Computed values

At the DFT-PBEsol level, the vanadium tantalum selenide VTaSe$_{4}$ (Cmmm) shows a total magnetic moment per atom of 0.28 Bohr magnetons per atom.
At the DFT-HSE06 level, Sn2Si2SSe7 (P1) shows a calculated band gap of 2.63 eV.
According to DFT-r2SCAN, Al$_{3}$GaSb$_{2}$As$_{2}$ (Pm) has a v$_{L}$ (polycrystal) of 5.113 km/s, a transverse sound velocity v$_{t}$ of the polycrystalline aggregate of 2.934 km/s and a θ$_{D}$^el of 327.6 K.
According to DFT-PBEsol, the (001) surface of KAgSiO3 (C2/c) (10.0 Å film) has a surface energy σ of -0.10 J m⁻².
At the DFT-PBEsol level, the point defect Ge$_{\mathrm{C}}$ (q = 0) (site 2 of 5) in GeSi$_{5}$C$_{5}$Sn (P3m1) (cell size N$_{atoms}$ = 36) shows a density of states within about 0.4 eV of the Fermi energy of 0.155 states/eV per atom.
At the PET-OMAD-S (machine-learned potential) level, the (010) surface plane of indium gallium antimonide In$_{2}$GaSb$_{3}$ (Imm2) (d$_{slab}$ = 20.3 Å) shows a surface energy σ of 0.44 J m⁻².
At the DFT-r2SCAN level, the point defect Ga$_{\mathrm{Si}}$ (site 4 of 6) in iridium palladium silicide IrPdSi$_{2}$ (Pmm2) (Ga doping level: 8.33%) shows an a-axis length of 2.977 Å, a cell length b of 3.638 Å, a lattice parameter c of 15.39 Å, a mean dopant–neighbour distance over the 12 closest atoms of 2.727 Å and a per-atom volume change ΔV/V$_{0}$ of 0.398 %.
At the WC level, Zn2SeTe (P3m1) shows a CBM effective mass of 0.09 m_0.
At the DFT (LDA) level, the ordered AlP$_{0.5}$Sb$_{0.5}$ (010) surface (Cm) (d$_{slab}$ = 4.1 Å) (remark: doubtful: it includes the strain energy of another functional's geometry) shows a surface energy σ of 0.71 J m⁻².
In experiments on Lu2O3 (Ia-3), the band gap is 5.5 eV (optical edge). According to DFT-PBE, Lu2O3 (P-3m1) has a calculated smallest direct gap of 4.126 eV.
At the vdW-DF2 level, the rock-salt ScN (110) surface (d$_{slab}$ = 11.1 Å) (remark: doubtful: it includes the strain energy of another functional's geometry) shows a surface energy σ of 2.75 J m⁻².
According to DFT-PBEsol, the intermetallic Fe$_{3}$Ni$_{2}$ (010) surface (Fmmm) (d$_{slab}$ = 3.8 Å) has a density of states within about 0.2 eV of the Fermi energy of 1.147 states/eV per atom, a spin polarisation in the vicinity of the Fermi level of -66.00 % and a max. atomic spin moment m$_{s}$ of 2.762 μ_B.
According to PET-OMAD-S (machine-learned potential), the scandium aluminum gallium nitride Sc$_{6}$Al$_{3}$GaN$_{10}$ (Amm2) has a Voigt–Reuss–Hill shear modulus of 161.8 GPa, an aggregate Young's modulus Y (VRH) of 386.6 GPa, a highest zone-center phonon frequency of the computed cell of 759.3 cm^-1, a ΔH$_{mix}$ relative to Sc$_{3}$Ga$_{2}$N$_{5}$ (I4/mmm) and Sc$_{3}$Al$_{2}$N$_{5}$ (I4/mmm) of 1.175 meV/atom, a Hill-averaged Poisson ratio of 0.195 and a v$_{L}$ (polycrystal) of 9.706 km/s.
According to DFT (LDA), the (0001) surface of hcp Ni (P63/mmc) (8.0 Å film) has a density of states within about 0.2 eV of the Fermi energy of 1.979 states/eV per atom, a spin polarisation in the vicinity of the Fermi level of -81.37 % and a max. atomic spin moment m$_{s}$ of 0.622 μ_B.
According to DFT-PBEsol, the intermetallic Co$_{3}$Mn (111) surface (Pm$\bar{3}$m) (d$_{slab}$ = 3.9 Å) (remark: doubtful) has a surface energy σ of 2.79 J m⁻².
According to DFT-HSE06, the Al$_{3}$GaP$_{3}$As (11$\bar{2}$0) surface (R3m) (d$_{slab}$ = 3.9 Å) has a valence band maximum below the vacuum level of 6.31 eV.